First-principles data

## orthorhombic cesium gold zinc selenide CsAuZnSe<sub>2</sub> [Cmme]
evGW0@r2SCAN results
calculated minimum direct energy gap: 3.149 eV

## monoclinic C<sub>4</sub>H<sub>4</sub>O<sub>2</sub> [P2<sub>1</sub>], at a pressure of 2 GPa
rVV10 results
volume: 8.8 A^3/atom
observed: C4H4O2 (P21) at ambient pressure: volume 10.67 Å³/atom (226 K, diffraction)

## orthorhombic Fe<sub>5</sub>MnPt<sub>6</sub> intermetallic [Immm]
PBEsol results
remark: not the ground state
calculated density: 15.40 g/cc
mean distance to the closest neighbouring atom: 2.636 Å
a: 3.815 Å
unit-cell edge length b: 7.428 Å
lattice parameter c: 11.45 Å
average Mn-site bond length (12 nearest neighbors): 2.691 Å

## triclinic HfSe<sub>2</sub>I<sub>2</sub> [P-1]
vdW-DF3-opt1 results
remark: doubtful: it includes the strain energy of another functional's geometry
E<sub>form</sub>: -1.05 eV/atom

## orthorhombic barium calcium titanium oxide BaCaTi<sub>2</sub>O<sub>6</sub> [Amm2]
PBEsol results
effective mass of electrons: 0.67 m_e

## trigonal Mg<sub>3</sub>HfRh<sub>8</sub> intermetallic [P3m1]
MS-B86bl results
electronic density of states near the Fermi level (within about 0.4 eV): 0.673 states/eV per atom

## Ta5Au [C2/m]
PET-MAD-S 1.6 (machine-learned potential) results
Hill-averaged shear modulus G<sub>H</sub>: 44.41 GPa
E<sub>VRH</sub>: 122.4 GPa
Poisson's ratio (Hill): 0.378
longitudinal acoustic velocity (polycrystalline average): 3.636 km s⁻¹
transverse sound velocity v<sub>t</sub> of the polycrystalline aggregate: 1.612 km s⁻¹
elastic-constant Debye temperature T<sub>D</sub>: 207.3 K

## tetragonal barium platinum silicide BaPtSi<sub>3</sub> [I4mm], (001) plane strained biaxially by -4.5%, remaining dimensions unchanged
PET-OMAD-S (machine-learned potential) results
remark: without LO-TO splitting
highest Γ-point phonon frequency: 386 cm⁻¹

## 8H-SiC, (11-20) in-plane biaxial strain of -0.8%
DD-PBE0 results
calculated E<sub>gap</sub>: 2.59 eV
observed: unstrained SiC (8H, P63mc): band gap 2.86 eV (indirect, exciton gap)

## SrIr2SiGe [I4mm]
r2SCAN results
electronic density of states near the Fermi level (within about 0.2 eV): 0.240 states/eV per atom

## tetragonal CaCuBi intermetallic [P4/nmm]
PBEsol results
minimum optical phonon frequency ω<sub>min</sub> at the Γ point (imaginary modes negative): 26.04 cm⁻¹

## PbIBr2 [C2/m]
rev-vdW-DF2 results
effective mass of electrons: 0.75 m_e

## tetragonal cadmium silver bismuth antimonide Cd<sub>4</sub>Ag<sub>4</sub>Bi<sub>3</sub>Sb [I4mm]
HISS results
volume: 24.1 A^3/atom

## rhombohedral rubidium potassium silver antimonide Rb<sub>2</sub>KAg<sub>3</sub>Sb<sub>2</sub> [R-3m], (10-10) plane strained biaxially by +2%, remaining dimensions unchanged
HSE06 results
calculated E<sub>gap</sub>: 1.88 eV

## wolframite-type ScNbO<sub>4</sub>
PBEsol results
volume: 11.5 A^3/atom

## monoclinic C<sub>4</sub>H<sub>6</sub>N<sub>2</sub>Se<sub>3</sub> [P2<sub>1</sub>/c]
HSE06+D3 results
calculated E<sub>gap</sub>: 3.22 eV

## Pt5Ni4Co [P4/mmm]
MGGAC results
magnetization M: 0.74 μ_B/atom

## tetragonal PtNi<sub>2</sub>In intermetallic [I-4m2]
PBEsol results
volume: 13.8 A^3/atom

## trigonal AuSnCo<sub>6</sub>In<sub>4</sub> intermetallic [P3m1]
PBEsol results
electronic density of states near the Fermi level (within about 0.4 eV): 1.077 states/eV per atom
spin polarization near E<sub>F</sub>: -55.16 %
maximum local spin moment: 1.752 μ_B

## cubic Pd<sub>3</sub>In<sub>7</sub> intermetallic [Im-3m], ε = +2.4% along [001], all other strain components zero
r2SCAN results
calculated E<sub>gap</sub>: 0.00 eV

## tetragonal MnCdNi<sub>2</sub> intermetallic [I4/mmm], at the lattice parameters of MnCdAl<sub>2</sub>
LDA results
magnetization M: 0.00 μ_B/atom

## cubic AsTe [Fm-3m]
RPA@r2SCAN results
E<sub>form</sub>: 0.17 eV/atom

## rhombohedral magnesium molybdenum indium oxide Mg<sub>2</sub>MoInO<sub>6</sub> [R3], (0001) plane strained biaxially by +2%, remaining dimensions unchanged
r2SCAN results
magnetization M: 0.10 μ_B/atom

## tetragonal Ti<sub>4</sub>Ag<sub>3</sub>Au<sub>5</sub> intermetallic [I4mm], I4mm ordering, 40% unlike pairs
PBEsol results
electronic density of states near the Fermi level (within about 0.4 eV): 0.433 states/eV per atom
energy difference ΔE with respect to the Imm2 ordered configuration: 7.978 meV atom⁻¹

## orthorhombic magnesium nickel oxide Mg<sub>3</sub>NiO<sub>4</sub> [Cmmm]
HSE06 results
B<sub>0</sub>: 178 GPa

## cubic barium silicide BaSi<sub>2</sub> [P4<sub>3</sub>32], (001) in-plane biaxial strain of -1.5%
r2SCAN results
calculated density: 4.280 g/cc
mean distance to the closest neighbouring atom: 2.736 Å
minimum distance from Si to its nearest neighbors: 2.429 Å
d<sub>max</sub> from Si to its first coordination shell: 2.440 Å
perpendicular strain ε<sub>⊥</sub> along the (001) normal: 1.270 %
observed: unstrained BaSi2 (orthorhombic BaSi2 type, Pnma): density 3.54 g/cm³

## VIrGe [P-42m]
PBEsol results
remark: without LO-TO splitting
highest Γ-point phonon frequency: 342 cm⁻¹

## monoclinic CdBH<sub>5</sub> [C2/c], (001) in-plane biaxial strain of -0.5%
GLLB-SC results
remark: doubtful
directionally averaged hole effective mass (harmonic mean): 1.144 m_e

## monoclinic BaSiP<sub>2</sub>O<sub>8</sub> [C2/m], (001) in-plane biaxial strain of -2.4%
HSE06 results
d<sub>max</sub> from Ba to its first coordination shell: 2.922 Å
perpendicular strain ε<sub>⊥</sub> along the (001) normal: 1.190 %

## monoclinic lead titanium oxide PbTi<sub>4</sub>O<sub>9</sub> [C2]
PBEsol results
remark: without LO-TO splitting
highest Γ-point phonon frequency: 842 cm⁻¹

## hcp Ar
HSE06+D3 results
remark: doubtful: two programs disagree under rVV10
volume: 42.5 A^3/atom

## Mg3Ga2O6 [R3m]
PBEsol results
effective mass of electrons: 0.28 m_e